First-principles data

Crystal & Symmetry & measured & Theory & Result \\
\hline
monoclinic caesium auride & C2/c & CsAu (Pm-3m): band gap = 2.5 eV & DFT-HSE06 & theoretical band gap 1.6 eV \\
KHPO3F & P21/c & KHPO3F (P21): volume = 14.00 Å³/atom (diffraction) & r²SCAN+rVV10 & volume 13 Å³/atom \\
rhombohedral Cs$_7$Th$_6$Cl$_{31}$ & R-3 & - & DFT-r2SCAN & net magnetic moment 0.0 μB/atom \\
rhombohedral PdGeF$_6$ & R-3 & - & DFT-r2SCAN & density 4.87 g/cm³; energy above competing phases -89 meV/atom; cohesive energy 3.85 eV/atom \\
trigonal RuWBr$_6$ & P-31m & - & r²SCAN+U+rVV10 & density 5.74 g/cm³; energy above competing phases 5 meV/atom; states at Fermi level 0.36 per eV per atom \\
orthorhombic cobalt(III) oxide hydroxide & Pca2$_1$ & CoO(OH) (P63/mmc): volume = 7.77 Å³/atom (diffraction) & DFT-r2SCAN & volume 7 Å³/atom \\
monoclinic Ag$_5$Hg$_2$Cl$_9$ & C2/m & - & DFT-r2SCAN & formation energy -0.7 eV/atom \\
Ti2GeO6 & C2 & - & DFT-HSE06 & volume 11 Å³/atom \\
tetragonal ordered Mg$_{0.25}$Cd$_{0.75}$Se & I-42m & - & r²SCAN+rVV10 & density 5.06 g/cm³; energy above competing phases 7 meV/atom; cohesive energy 2.98 eV/atom \\
trigonal caesium tellurite & P321 & - & DFT-r2SCAN & volume 27 Å³/atom \\
AgCo2F6 & P1 & - & r²SCAN+U & volume 13 Å³/atom \\
Ca2Zn2TiN4 & C2/m & - & DFT-r2SCAN & net magnetic moment 0.0 μB/atom \\